Calculated properties

3R beta-In₂Se₃, +3% equibiaxial strain in (0001) by optB88-vdW -> DOS near EF (about ±0.2 eV) 0.129 states/eV per atom
Nb2 Se5 [I4/mmm], at a pressure of 6 GPa by SCAN -> DOS near EF (about ±0.2 eV) 0.653 states/eV per atom
La1 Mn1 Zn2 [P4/mmm] by PBE -> DOS near EF (about ±0.2 eV) 0.751 states/eV per atom, mean Fermi speed 3.864 10⁵ m/s, spin polarization near EF -14.06 %, largest local spin magnetic moment μ_spin 3.420 μB
Hf1 Si4 W1 Zr2 [Pm] by LDA -> DOS near EF (about ±0.2 eV) 0.501 states/eV per atom
Cu [Fm-3m] by r²SCAN -> DOS near EF (about ±0.2 eV) 0.283 states/eV per atom, mean Fermi speed 11.52 10⁵ m/s, polycrystalline shear modulus in the Voigt-Reuss-Hill approximation 57.63 GPa, E_Hill 154.8 GPa, Poisson's ratio νH in the Hill approximation 0.343, longitudinal sound speed in the polycrystalline material 5.119 km/s; vs measured: shear modulus = 45 GPa (291 K), Young's modulus = 117 GPa (hard temper), Poisson's ratio = 0.34 (fcc, 293 K), longitudinal speed of sound = 4.76 km/s (polycrystal, 295 K)
Cl6 Nb1 Sc1 Zr2 [Amm2], at a pressure of 1.5 GPa by PBE -> DOS near EF (about ±0.2 eV) 0.444 states/eV per atom
Pd2 Si4 Ta1 Ti1 [Pm] by PBEsol -> DOS near EF (about ±0.2 eV) 0.353 states/eV per atom
Fe1 Mn1 O6 Y2 [Fm-3m], keeping the La₂MnFeO₆ lattice by PBE -> DOS near EF (about ±0.2 eV) 0.274 states/eV per atom, spin polarization near EF -99.60 %, largest local spin magnetic moment μ_spin 3.439 μB
ordered Sn₀.₅Ge₀.₅N [P-6m2] by rev-vdW-DF2 -> DOS near EF (about ±0.2 eV) 0.582 states/eV per atom
Rh [Fm-3m], at 10 GPa by PBEsol -> DOS near EF (about ±0.2 eV) 1.189 states/eV per atom, mean Fermi speed 6.529 10⁵ m/s, temperature of fusion (T_fus) 2596 K; vs measured: Rh (Fm-3m) at ambient pressure: melting point = 2233 K (secondary reference point)
Co1 Cu1 [R-3m] by revPBE -> DOS near EF (about ±0.2 eV) 0.895 states/eV per atom, mean Fermi speed 3.660 10⁵ m/s, spin polarization near EF -63.71 %, largest local spin magnetic moment μ_spin 1.720 μB
C2 Pb1 Si2 Sn1 [P3m1] by PBEsol -> DOS near EF (about ±0.2 eV) 0.314 states/eV per atom
B2 N1 Sb1 [P3m1] by r²SCAN -> DOS near EF (about ±0.2 eV) 0.213 states/eV per atom, mean Fermi speed 4.159 10⁵ m/s
Mo1 Re1 Se4 [Cm], -2.4% axial strain in the [100] direction by SCAN -> DOS near EF (about ±0.2 eV) 0.408 states/eV per atom
Al2 B1 In1 Sb4 [Pmm2] by PBEsol -> DOS near EF (about ±0.2 eV) 0.037 states/eV per atom
ZrRuC [P-62m], -2.4% biaxial strain in the (11-20) plane by PBEsol -> DOS near EF (about ±0.2 eV) 0.516 states/eV per atom
Mo [Im-3m] by r²SCAN -> DOS near EF (about ±0.2 eV) 0.572 states/eV per atom, mean Fermi speed 8.193 10⁵ m/s
C4 Si2 Ta1 W1 [P3m1], -0.8% equibiaxial strain in (0001) by PBE -> DOS near EF (about ±0.2 eV) 0.416 states/eV per atom, strain energy per atom 2.047 meV atom⁻¹, average of the two in-plane principal stresses (tension taken as positive) -3.248 GPa
WAsF [P-6m2] by LDA (VWN) -> DOS near EF (about ±0.2 eV) 0.912 states/eV per atom
Al2 Cu1 Ge1 Te5 [P3m1] by LDA+SOC (remark: doubtful) -> DOS near EF (about ±0.2 eV) 0.422 states/eV per atom
Mn1 Te1 [P6₃/mmc] by PBEsol (remark: doubtful) -> DOS near EF (about ±0.2 eV) 0.162 states/eV per atom
VNbCB [R3m] by PBE -> DOS near EF (about ±0.2 eV) 0.490 states/eV per atom, mean Fermi speed 3.612 10⁵ m/s
AgCo [R-3m] by revPBE -> DOS near EF (about ±0.2 eV) 0.994 states/eV per atom, mean Fermi speed 3.562 10⁵ m/s, spin polarization near EF -70.86 %, largest local spin magnetic moment μ_spin 1.815 μB
2H-BaCoO₃, biaxially strained by +2% in the (0001) plane, cell otherwise fixed by PBEsol -> DOS near EF (about ±0.2 eV) 0.471 states/eV per atom, spin polarization near EF -96.85 %, largest local spin magnetic moment μ_spin 0.798 μB, strain energy per atom 6.592 meV atom⁻¹, average of the two in-plane principal stresses (tension taken as positive) 4.253 GPa; vs measured: unstrained BaCoO3 (hexagonal, chains of face-sharing CoO6 octahedra, P63/mmc): ordered moment = 0.53 μB (for Co, neutron powder diffraction)
Cd2 P1 Sb1 Sr1 [P3m1] by LDA -> DOS near EF (about ±0.2 eV) 0.029 states/eV per atom
WRu2 [Fd-3m], on the lattice of TaRu2 by RPBE -> DOS near EF (about ±0.2 eV) 1.399 states/eV per atom
ScVPSb [P63mc], +3.38% shear strain between [0001] and [11-20] by optB86b-vdW (remark: doubtful) -> DOS near EF (about ±0.2 eV) 0.342 states/eV per atom
PdAu [R-3m], +1.5% biaxial strain in the (10-10) plane by revPBE -> DOS near EF (about ±0.2 eV) 0.631 states/eV per atom, mean Fermi speed 5.262 10⁵ m/s
InBSb2 [R3m] by LAK -> DOS near EF (about ±0.2 eV) 0.126 states/eV per atom
Ga2B2N3P [Pmm2] by vdW-DF-C09 -> DOS near EF (about ±0.2 eV) 0.186 states/eV per atom
NbN [Fm-3m] by PBEsol (remark: doubtful) -> DOS near EF (about ±0.2 eV) 0.433 states/eV per atom, elastic stiffness constant C11 716.2 GPa, Poisson's ratio νH in the Hill approximation 0.321, longitudinal sound speed in the polycrystalline material 7.830 km/s; vs measured: C11 = 608 GPa (295 K, neutron scattering), Poisson's ratio = 0.26 (sound velocity); NbN (hexagonal epsilon-NbN, P63/mmc): longitudinal speed of sound = 8.77 km/s (ceramic, 300 K, ultrasonic interferometry)
As1 Mg2 Te2 [P6₃/mmc] by PBE -> DOS near EF (about ±0.2 eV) 0.674 states/eV per atom